First-principles data

When AgCuHgPbTe₄ (space group I4̄) is calculated with r²SCAN, the lowest optical phonon frequency at Γ (imaginary shown as negative) is 28.44 cm^-1.
We ran GGA-PBEsol on SrCaAuSb (space group F-43m) and found that its ΔEf is -0.90 eV atom⁻¹.
When Mo₃RhPt₂ (space group P4/mmm) is calculated with PBEsol+DMFT, the largest local d moment surviving at long times in the paramagnet is 0.126 Bohr magnetons, the largest instantaneous d-shell magnetic moment is 1.768 Bohr magnetons and the quasiparticle mass enhancement 1/Z is 1.115.
We ran GGA-PBEsol on Cd3HgS2Se2 (space group P3m1) (remark: without LO-TO splitting) and found that its highest optical phonon frequency at Γ is 285 cm^-1.
When PbF₄ (space group Fdd2) (lattice fixed to that of ZrF₄) is calculated with HSE, the calculated minimum direct band gap is 3.647 eV.
When TaTiB₄ (space group Pmmm) (superlattice with 1/1 periodicity) is calculated with GGA-PBEsol, the polycrystalline longitudinal sound velocity is 8.543 km/s, the vt (polycrystal) is 5.409 km/s and the Debye temperature from elastic wave velocities is 861.3 K.
We ran PET-OMat-S (machine-learned potential) on CaMnSi2O6 (space group R-3) and found that its average volume per atom is 13.1 Å^3/atom. In the lab, CaMnSi2O6 (C2/c) shows a volume of 11.65 Å³/atom (diffraction).
When Mn2IrIn (space group F-43m) is calculated with r²SCAN (remark: not the ground state), the total magnetic moment per atom is 2.03 μB per atom.
When Cd2Zn2S3Te (space group P3m1) (on the lattice of Mg2Zn2S3Te) is calculated with MACE-MPA-0 (machine-learned potential), the lowest optical phonon frequency at Γ (imaginary shown as negative) is 16.81 cm^-1.
When MgPb₂SSe₂ (space group Cmc2₁) is calculated with HSE, the calculated energy gap is 1.81 eV.
When Sr₂ZrPdO₆ (space group Fm3̄m) is calculated with HSE, the Poisson's ratio from the Hill-averaged bulk and shear moduli is 0.264, the polycrystalline longitudinal sound velocity is 7.169 km/s, the vt (polycrystal) is 4.062 km/s and the Debye temperature from elastic wave velocities is 574.0 K.
We ran HSE on RbK₂ReO₄ (space group I4̄) (external pressure of 10 GPa) and found that its calculated energy gap is 3.75 eV.
When Hf₃TaC₄ (space group I4/mmm) is calculated with r²SCAN, the phonon-limited basal-plane resistivity at 300 K is 15.89 micro-ohm cm, the phonon-limited resistivity along the c axis at 300 K is 13.86 micro-ohm cm, the λ is 0.404 and the electron MFP at 300 K is 10.14 nm.
When Zn3SnO (space group Pm-3m) is calculated with r²SCAN (remark: without LO-TO splitting), the highest optical phonon frequency at Γ is 247 cm^-1.
We ran BEEF-vdW on MoFe₂Rh (space group I4/mmm) (remark: doubtful) and found that its calculated energy gap is 0.00 eV.
When SrAg₂PbS₄ (space group I4̄2m) is calculated with HSE, the average volume per atom is 23.8 Å^3/atom.
We ran r²SCAN on Sr4Mg2BiAsSb2 (space group Pm) (on the lattice of Ba4Mg2BiAsSb2) (remark: without LO-TO splitting) and found that its highest optical phonon frequency at Γ is 261 cm^-1.
When BeSe (space group P6₃/mmc) is calculated with RPA@r2SCAN, the ΔEf is -0.48 eV atom⁻¹.
We ran LDA on ordered Ta₀.₅Nb₀.₅N (space group P6̄) and found that its calculated energy gap is 0.00 eV.
When FrRbCuAgTe₂ (space group C2/m) is calculated with optB88-vdW (remark: doubtful: the gap is so narrow that the bands may be inverted), the electron effective mass is 0.05 m0.
We ran GGA-PBEsol on Cu₂InBSe₄ (space group I4̄) (remark: without LO-TO splitting) and found that its highest optical phonon frequency at Γ is 527 cm^-1.
When ZrSn3S8 (space group R-3m) is calculated with r2SCAN+D3(BJ), the D_calc is 4.183 g/cm^3, the mean NN distance is 2.570 Å, the unit cell dimension a is 7.340 Å, the c is 17.96 Å and the average of the 3 shortest interatomic distances from the S site is 2.573 Å.
When CsRbGeBr₄ (space group I4mm) (under biaxial strain of +2% in the (110) plane, other dimensions fixed) is calculated with GGA-PBEsol, the calculated energy gap is 1.13 eV.
When MgPbS₂ (space group C2/m) is calculated with GGA-PBEsol, the vt (polycrystal) is 2.490 km/s and the Debye temperature from elastic wave velocities is 296.2 K.
We ran r²SCAN on Ti₃ZnN (space group P6₃/mmc) and found that its ΔEf is -0.91 eV atom⁻¹.
When LiTcCl6 (space group C2/m) is calculated with rVV10, the density of states within about 0.2 eV of the Fermi energy is 1.208 states/eV per atom, the isotropic shear modulus μ (Hill approximation) is 10.09 GPa, the VRH-averaged elastic modulus E is 26.21 GPa and the Poisson's ratio from the Hill-averaged bulk and shear moduli is 0.299.
When BaCuZnAl (space group R3m) is calculated with MS2, the density of states within about 0.2 eV of the Fermi energy is 0.605 states/eV per atom and the average electron speed at the Fermi level is 4.545 10⁵ m/s.
When TlBr₂I (space group P6₃/mmc) is calculated with HSE, the electron effective mass is 0.79 m0.
When Cs₂MnCl₄Br₂ (space group I4/mmm) is calculated with r²SCAN, the average volume per atom is 31.6 Å^3/atom.
When Sc₂Zr₂FeRuCo₂ (space group I4mm) is calculated with r²SCAN, the density of states within about 0.2 eV of the Fermi energy is 0.371 states/eV per atom.
We ran r²SCAN on Sc3AlN4 (space group C2/m) (+1.5% biaxial strain in the (001) plane) and found that its average volume per atom is 10.9 Å^3/atom.
We ran PET-MAD-S 1.6+D3(BJ) (machine-learned potential) on CuGa₂AsS₂ (space group I4̄m2) (-2% [100] uniaxial strain) and found that its average volume per atom is 19.6 Å^3/atom.